When beta-AgI (r2SCAN+rVV10 optimized structure) is calculated with G₀W₀@HSE06, the calculated Eg is 3.4 eV. When it is measured, the band gap is 2.8 eV (wurtzite, 300 K).

We ran G₀W₀@HSE06 on CuBaSF (P4/nmm) (based on the r2SCAN crystal structure) and found that its calculated Eg is 3.5 eV. In the lab, it shows a band gap of 3.2 eV (298 K, bulk sample, undoped).

We ran GW (G₀W₀@HSE06) on SnHgAg2Te2Se2 (C2) and found that its calculated Eg is 0.6 eV.

We ran HSE06 hybrid DFT on V2Se3 (C2/c) and found that its calculated Eg is 0.2 eV.

When Ag2GeS3 (Cmc21) (based on the r2SCAN crystal structure) is calculated with G₀W₀@PBE, the calculated Eg is 1.7 eV. Experimentally, Ag2GeS3 (Cmc21) has a band gap of 2.04 eV (powder, UV-vis diffuse reflectance).

When InAgGeSe4 (I-4) is calculated with GW (G₀W₀@r²SCAN), the calculated Eg is 2.1 eV. Measurements on InAgGeSe4 (tetragonal) find a band gap of 1.58 eV.

We ran G₀W₀@PBE on chalcopyrite GaAgSe2 (based on the r2SCAN crystal structure) and found that its calculated Eg is 1.4 eV. In experiments on GaAgSe2 (I-42d), the band gap is 1.8 eV (chalcopyrite, 298 K, direct).

We ran HSE06 hybrid DFT on ZrCr2Na3Se6 (C2/m) and found that its calculated Eg is 0.3 eV.

We ran HSE06 hybrid DFT on NdCrO4 (I41/amd) (remark: 4f levels left out) and found that its calculated Eg is 2.2 eV.

We ran HSE06 hybrid DFT on BiCaF6 (C2/m) and found that its calculated Eg is 1.4 eV.

When Ir2ScBa3O9 (P-3m1) is calculated with HSE06 hybrid DFT, the calculated Eg is 0.3 eV.

We ran HSE06 hybrid DFT on a statistically disordered mixed crystal of Bi0.125La0.875VO4 (I41/amd) and found that its calculated Eg is 4.5 eV.

When ThO2 (Fm-3m) is calculated with GW (G₀W₀@r²SCAN), the calculated Eg is 6.5 eV. In the lab, it shows a band gap of 5.4 eV (fluorite (cubic), single crystal, spectroscopic ellipsometry).

When Bi2RuNiZr2 (I-42d) is calculated with GW (G₀W₀@r²SCAN), the calculated Eg is 0.7 eV.

When alpha-VAg3O4 (based on the r2SCAN crystal structure) is calculated with G₀W₀@r²SCAN, plus r²SCAN's shift by spin-orbit coupling, the calculated Eg is 2.2 eV.

We ran HSE06 hybrid DFT on a statistically disordered mixed crystal of Sr0.75Ba2.25GeO (Pnma) and found that its calculated Eg is 0.6 eV.